Simulation summary

| Compound | Space group | Case | Functional | Remark | Result | experiment |
|---|---|---|---|---|---|---|
| Ga2In2N3Sb | R3m, #160 | pressurized to 4 GPa | r2SCAN meta-GGA | - | lowest ω_opt(Γ) (< 0 if imaginary) 27.12 cm-1 | - |
| A15 niobium | - | - | DFT (PBEsol) | - | V/N 18.0 Å3/atom | Nb (Im-3m): volume = 18.07 Å³/atom (diffraction) |
| InAl4P5 | R3m | +0.5% biaxial strain in the (0001) plane | GFN1-xTB (tight binding) | - | V/N 22.6 Å3/atom | - |
| C2SiTi | P3m1, #156 | uniaxial [0001] strain of -1% | HSE06 hybrid DFT | - | mean transverse normal strain 0.204 % | - |
| CuBSe2 | I-42d | on the lattice of CuBS2 | DFT (PBEsol) | - | avg. NN distance rNN 2.023 Å; avg. NN distance at the Se site (2 neighbors) 1.959 Å | - |
| RuB | P-6m2 | +3.6% biaxial strain in the (11-20) plane, other dimensions held | r2SCAN meta-GGA | - | average DOS within approximately ±0.2 eV of the Fermi level 0.286 states/eV per atom; Fermi velocity averaged over the Fermi surface 6.440 10⁵ m/s; strain energy 61.51 meV atom⁻¹; mean in-plane stress (negative in compression) 24.97 GPa | - |
| GeS4Si3V4 | I-42m, #121 | - | HSE06 hybrid DFT | - | calculated E_gap 0.00 eV | - |
| GaIn2Lu2N5 | R-3m, #166 | - | AM05 | - | V/N 12.2 Å3/atom | - |
| GaAlP2 | R3m | +1.5% biaxial strain in the (0001) plane, other dimensions held | GFN1-xTB (tight binding) | without LO-TO splitting | maximum zone-center phonon frequency (no LO-TO splitting) 352 cm-1 | - |
| Al7As5Sb2 | I-4m2, #119 | - | vdW-DF3-opt1 | doubtful: it includes the strain energy of another functional's geometry | E_f -0.39 eV atom⁻¹ | - |
| TaMo2C3 | P-6m2 | - | r2SCAN meta-GGA | - | average DOS within approximately ±0.4 eV of the Fermi level 0.383 states/eV per atom | - |
| FeMnSnV | F-43m, #216 | same cell size and shape as TaMnFeSn | SCAN | doubtful | magnetic moment per atom 0.99 μB per atom | - |
| AgBiF6Hg | P3, #143 | - | DFT (PBEsol) | doubtful | conduction-band effective mass 2.26 m₀ | - |
| Cu2GeTi | P4/mmm, #123 | - | HSE06 hybrid DFT | - | lowest ω_opt(Γ) (< 0 if imaginary) 101.5 cm-1 | - |
| defect chalcopyrite cadmium gallium telluride | I-4, #82 | - | r2SCAN meta-GGA | - | ρ 5.510 g/cm3; avg. NN distance rNN 2.669 Å; a 6.221 Å; c-axis length 11.87 Å; avg. NN distance at the Cd site (4 neighbors) 2.841 Å | density = 5.771 g/cm³ (X-ray diffraction), a = 6.117 Å (thiogallate type) |
| AlAsGa3N3 | Pm, #6 | - | r2SCAN meta-GGA | - | a 5.476 Å; lattice parameter b 3.352 Å; c-axis length 5.890 Å; ρ 5.423 g/cm3; avg. NN distance rNN 2.006 Å; β angle of the conventional unit cell 90.53 ° | - |
| Ba2Bi2O5 | Ima2, #46 | - | vdW-DF2 | doubtful: it includes the strain energy of another functional's geometry | E_f -2.07 eV atom⁻¹ | - |
| Cs2PuCl6 | P-3m1 | +1.6% biaxial strain in the (11-20) plane | LDA+U | - | magnetic moment per atom 0.44 μB per atom | - |
| Ti2VSi6 | C222 | - | r2SCAN meta-GGA | - | E_f -0.50 eV atom⁻¹ | - |
| WO2 | Fm-3m | - | HSE06 hybrid DFT | - | average DOS within approximately ±0.2 eV of the Fermi level 1.273 states/eV per atom; Fermi velocity averaged over the Fermi surface 2.354 10⁵ m/s | - |
| GaIn2N6Sc3 | P3m1, #156 | - | HISS | - | calculated minimum direct band gap 2.877 eV | - |
| dihafnium sulfide (Hf2S) | P6_3/mmc, #194 | under biaxial strain of +1.5% in the (0001) plane | r2SCAN meta-GGA | - | V/N 19.8 Å3/atom | - |
| Hf2SSe5Sn | Cm, #8 | uniaxial [010] strain of +3% | vdW-DF2 | without LO-TO splitting | maximum zone-center phonon frequency (no LO-TO splitting) 278 cm-1 | - |
| H2MgO2 | Cm, #8 | - | MACE-MPA-0 (machine-learned potential) | - | E_f -1.88 eV atom⁻¹ | H2MgO2 (trigonal, P-3m1): formation enthalpy = -924.7 kJ/mol (298 K) |
| Fr2Li2Hg2TeSe3 | C2 | - | DFT (PBEsol) | doubtful | static εr 14.3 | - |
| MgNb2Ru3 | P4/mmm, #123 | - | r2SCAN meta-GGA | - | V/N 15.7 Å3/atom | - |
| F2OTe | P1, #1 | - | PET-OMat-S+D3(BJ) (machine-learned potential) | - | V/N 16.4 Å3/atom | F2OTe (P21): volume = 15.07 Å³/atom (diffraction) |
| CdTe3Zn2 | Cm, #8 | - | DFT (PBEsol) | doubtful | average high-frequency dielectric constant 9.097; mean long-wavelength refractive index 3.016 | - |
| In2Te3 | P21/m | - | SevenNet-0 (machine-learned potential) | without LO-TO splitting | maximum zone-center phonon frequency (no LO-TO splitting) 179 cm-1 | - |
| BaN3V | Cmcm, #63 | pressurized to 16 GPa | N12 | - | V/N 13.3 Å3/atom | - |
| AsRhS | P2_13, #198 | - | DFT (PBEsol) | - | E_f -0.72 eV atom⁻¹ | - |
| SnW4S3Se7 | P3m1 | - | vdW-DF3-opt2 | - | E_f -0.35 eV atom⁻¹ | - |